{"compound": "Au2CoSn", "space_group": "P4/mmm", "method": "HSEsol", "calculated bandgap energy [eV]": 0.00}
{"compound": "Sc-Ni-Al compound ScNiAl2", "space_group": "Cmcm, No. 63", "system": "ε_[100] = +2.4%, uniaxial", "method": "r2SCAN", "calculated bandgap energy [eV]": 0.00}
{"compound": "calcium zinc oxide CaZnO2", "space_group": "Pmmn, No. 59", "method": "HSE06@PBE", "calculated bandgap energy [eV]": 4.20}
{"compound": "ordered Hg0.375Zn0.625S0.75Se0.25", "space_group": "P3m1, No. 156", "method": "r2SCANh", "calculated bandgap energy [eV]": 0.76}
{"compound": "Zr7AlN2", "space_group": "Fm-3m", "method": "HSE06", "calculated bandgap energy [eV]": 0.00}
{"compound": "hexagonal LiO", "system": "ε_[1-100] = -0.75%, uniaxial", "method": "PBEsol", "calculated bandgap energy [eV]": 2.10, "lab value": "unstrained LiO (P63/mmc): optical gap 3.0 eV (powder, 295 K, UV/Vis diffuse reflectance)"}
{"compound": "BiInAs2", "space_group": "R3m", "method": "HSE06", "calculated bandgap energy [eV]": 0.00}
{"compound": "HgCu2SiO4", "space_group": "Pmn21, No. 31", "system": "uniaxial [010] strain of -2.25%, laterally clamped", "method": "HSE06", "calculated bandgap energy [eV]": 0.25}
{"compound": "Mn3Fe2Ni2", "space_group": "R3m", "method": "r2SCAN+rVV10", "calculated bandgap energy [eV]": 0.00}
{"compound": "SrNiSe3", "space_group": "P63mc", "method": "LDA", "calculated bandgap energy [eV]": 0.00}
{"compound": "tetragonal CHN", "method": "HISS", "calculated bandgap energy [eV]": 9.06}
{"compound": "YSc2Ga2N5", "space_group": "R3m", "system": "on the lattice of YSc2In2N5", "method": "HSEsol", "calculated bandgap energy [eV]": 1.96}
{"compound": "PdSrS2O", "space_group": "Cmcm, No. 63", "method": "AM05", "calculated bandgap energy [eV]": 0.00}
{"compound": "Sr-Ni-Co-Sn compound SrNiCoSn2", "space_group": "P4/nmm, No. 129", "system": "(001) in-plane biaxial strain of +0.5%", "method": "r2SCAN", "calculated bandgap energy [eV]": 0.00}
{"compound": "ordered BBr1.5I1.5", "space_group": "P-6, No. 174", "system": "at 3 GPa", "method": "HSE06+D3(BJ)", "calculated bandgap energy [eV]": 3.19}
{"compound": "Ag2Al", "space_group": "Pmmn", "system": "-1% biaxial strain in the (001) plane", "method": "HSE06", "calculated bandgap energy [eV]": 0.00}
{"compound": "Nb-Pt compound NbPt3", "space_group": "P21/m, No. 11", "method": "HSE03", "calculated bandgap energy [eV]": 0.00}
{"compound": "beryllium manganese sulfide BeMnS2", "space_group": "I-42d, No. 122", "method": "RS-DDH", "calculated bandgap energy [eV]": 3.83}
{"compound": "MgCdHg2Se4", "space_group": "R3m", "system": "R3m order with 20% unlike pairs", "method": "N12", "calculated bandgap energy [eV]": 0.00}
{"compound": "ReSnTeS2Se", "space_group": "Cm", "method": "vdW-DF", "calculated bandgap energy [eV]": 0.00}
{"compound": "Sr3Mg2Ag2As4", "space_group": "P-3m1", "method": "HSE06", "calculated bandgap energy [eV]": 0.81}
{"compound": "ordered MgCu2Si0.5Ge0.5S3Se", "space_group": "Cm, No. 8", "system": "at 15 GPa", "method": "r2SCAN", "calculated bandgap energy [eV]": 1.30}
{"compound": "WRu2Zn", "space_group": "P4/mmm", "system": "on the lattice of WCo2Zn", "method": "r2SCAN-L", "calculated bandgap energy [eV]": 0.00}
{"compound": "SnAs4Se7", "space_group": "P-3m1, No. 164", "system": "at the lattice parameters of SnSb4Se7", "method": "rev-vdW-DF2", "calculated bandgap energy [eV]": 0.00}